Calculations on Sr2AlVO6 (space group P4/mmm) with PBEsol yield an atomic volume of 10.9 A^3/atom.

With LDA, we obtain for GeBi2Se2Te2 (space group I-4m2) an atomic volume of 28.6 A^3/atom.

With PBE+D2, we obtain for MoSTe (space group R3m) (at 2 GPa) an atomic volume of 20.4 A^3/atom.

Calculations on Fe₆CoNi (space group Amm2, no. 38) with EAM (force field) yield an atomic volume of 11.6 A^3/atom.

Calculations on HfGeTiO6 (space group P3m1) with LDA yield an atomic volume of 9.4 A^3/atom.

With r2SCAN, we obtain for Ta (space group Fm3̄m, no. 225) an atomic volume of 18.7 A^3/atom. Measurements on Ta (P-421m) find a volume of 18.41 Å³/atom (diffraction).

Calculations on PtNiAl3 (space group P3m1) with PBEsol yield an atomic volume of 14.7 A^3/atom.

Calculations on BaSrAs₄O₁₂ (space group P2/m, no. 10) with PBEsol yield an atomic volume of 13.2 A^3/atom.

Calculations on Sr₂TiSnO₆ (space group P4/mcc, no. 124) with SevenNet-l3i5 (machine-learned potential) yield an atomic volume of 13.0 A^3/atom.

With SevenNet-l3i5 (machine-learned potential), we obtain for CuScF₄ (space group R3̄m, no. 166) an atomic volume of 12.1 A^3/atom.

With SevenNet-0 (machine-learned potential), we obtain for InGaPSb (space group Pm) (-0.75% biaxial strain in the (001) plane) an atomic volume of 27.9 A^3/atom.

With LDA, we obtain for GaAlNSb (space group P3m1) an atomic volume of 17.7 A^3/atom.